Calculated properties

Within LAK, Ce3Ga3Ge2O10S3 in P-62c is found to have a net magnetic moment μ of 0.14 μ_B/atom.
Within LDA, KEuPSe4 in P21/m is found to have a ΔHf of -0.98 eV/atom.
As measured, Os (P63/mmc) has a volume of 13.98 Å³/atom (diffraction). hexagonal close-packed osmium was studied in revPBE, where its average volume per atom equals 14.4 A^3/atom.
When Cr5B3 (I4/mcm) is measured, a = 5.46 Å (Cr5B3 type). Within LDA, Cr5B3 in I4/mcm is found to have a lattice parameter along the a axis of 5.344 Å and a c-axis lattice parameter of 9.765 Å.
Experiment gives In(OH)3 (cubic, Im-3) a band gap of 4.99 eV (powder, UV-vis diffuse reflectance). Within mTASK, In(OH)3 in R-3 (on the r2SCAN structure) is found to have a calculated bandgap of 5.16 eV.
orthorhombic gadolinium orthoferrite (r2SCAN-optimized structure) was studied in HSE06 (remark: on the structure from r²SCAN, of the electrons alone, at long wavelengths), where its index of refraction (n) equals 2.26 and its optical birefringence equals 0.0405.
Within PET-OMATPES (a learned potential that was trained on r2SCAN), at its own relaxed structure and not DFT's, L21 Pd2ZrAl is found to have an average volume per atom of 16.6 A^3/atom.
Within revTPSS, bismuth copper oxyselenide in P4/nmm is found to have a ΔHf of -0.68 eV/atom.